Compound, Space group, expt., Functional, Remark, Result
Na4AgAu, P4/mcc, -, r2SCAN, -, ρ 4.28 g/cc; E_compound − E_competing phases 13 meV/atom; cohesive energy E_c 1.91 eV per atom; D(E_F) 0.32 per eV per atom
schafarzikite-type ZnSb₂O₄, -, -, r2SCAN, -, ΔE_f -1.48 eV per atom
YNi₄P₂ (yttrium nickel phosphide), "P4₂/mnm, #136", -, r2SCAN, -, ρ 7.19 g/cc; E_compound − E_competing phases 9 meV/atom; cohesive energy E_c 5.07 eV per atom; D(E_F) 0.72 per eV per atom
YTh₂Se₄ (yttrium thorium selenide), "C2/m, #12", -, "r²SCAN+rVV10, from the optical spectrum", -, free-carrier plasma energy 2.17 eV
NaLaO2, I41/amd, -, r2SCAN, -, optical permittivity ε_opt 3.64; frequency of the lowest-lying optical mode 79 1/cm; highest phonon frequency 555 1/cm
cubic perovskite NaBeH₃, -, -, r2SCAN, -, total magnetic moment per atom 0.00 μB/atom
ThVN₃ (thorium vanadium nitride), "R3c, #161", -, r2SCAN, without LO-TO splitting, highest Γ-point phonon frequency 880 1/cm
SrLaPt₂Sb₂ (strontium lanthanum platinum antimonide), "P3̄m1, #164", -, r2SCAN, -, 300 K resistivity of 8-nm-wide square nanowires calculated with the r²SCAN functional 32.6 micro-ohm cm
Bi₂Te₂S, "R3̄m, #166", "band gap = 0.22 eV (polycrystal, from the Seebeck coefficient against temperature)", HSE06 with spin-orbit coupling, -, HSE06 spin-splitting energy ΔE at the CBM 0.000 meV; bandgap calculated using HSE06 with SOC 0.42 eV; VBM spin splitting (HSE06) 0.000 meV; HSE06 conduction-band-edge Rashba constant 0.00 eV Å; Rashba spin-orbit coupling parameter at the top of the valence band in HSE06 0.00 eV Å; E_g^dir − E_g (HSE06+SOC) 0.13 eV
SmNbO₄ (samarium niobium oxide), "P2/c, #13", "SmNbO4 (monoclinic fergusonite, C2/c): band gap = 4.95 eV (powder, UV-vis diffuse reflectance)", HSE06, 4f levels left out, calculated smallest direct gap 5.33 eV
BeZnSn2Sb4, I-4, -, r2SCAN, -, atomic volume 29.9 A^3/atom
TeCl₂, "Pnn2, #34", -, HSE06, -, calculated smallest direct gap 1.41 eV
CaNiSi₂ (calcium nickel silicide), "Cmcm, #63", -, r2SCAN, -, calculated energy gap 0.00 eV
B₂O₃, "C2, #5", B2O3 (P3121): volume = 9.05 Å³/atom (diffraction); B2O3 (phase not stated): formation enthalpy = -1263.6 kJ/mol (298 K), "a learned potential, on a structure that the potential relaxed and DFT didn't", -, "volume after relaxation with a machine-learning interatomic potential instead of DFT 11.98 A^3/atom; energy of formation ΔE_f from a machine-learned interatomic potential at the geometry optimized with that potential rather than DFT -2.653 eV per atom; MLP-predicted formation energy with respect to competing phases for a structure relaxed by the MLP only, without DFT 33 meV/atom"
LiAlS₂ (lithium aluminum sulfide), "Pmc2₁, #26", -, time-dependent r²SCAN, -, main peak position of the TDDFT energy-loss function 18.1 eV
Pd₂AlI (palladium aluminum iodide), "I4/mmm, #139", -, rev-vdW-DF2, -, total magnetic moment per atom 0.00 μB/atom
KScSe2, R-3m, -, r²SCAN+rVV10, -, ρ 3.91 g/cc; E_compound − E_competing phases -141 meV/atom; cohesive energy E_c 4.53 eV per atom
Ca₂AuPb intermetallic, "P4/mmm, #123", -, r2SCAN, -, total magnetic moment per atom 0.00 μB/atom
VS₃ (vanadium sulfide), "P2₁/m, #11", -, r2SCAN, -, ΔE_f -0.76 eV per atom
Cs₂CuSbCl₆, "Fm3̄m, #225", -, r²SCAN+rVV10, -, total magnetic moment per atom 0.00 μB/atom
CaBiI (calcium bismuth iodide), "C2/m, #12", -, r²SCAN+rVV10, -, ρ 5.43 g/cc; E_compound − E_competing phases 160 meV/atom; cohesive energy E_c 3.14 eV per atom
ordered Cd₀.₇₅Zn₀.₂₅Se, "P4̄3m, #215", -, r²SCAN+rVV10, -, total magnetic moment per atom 0.00 μB/atom
β-Cu₂HgI₄, -, -, r²SCAN+D4, -, total magnetic moment per atom 0.00 μB/atom
SrAs (strontium arsenide), "P6̄2m, #189", -, HSE06, -, calculated energy gap 0.66 eV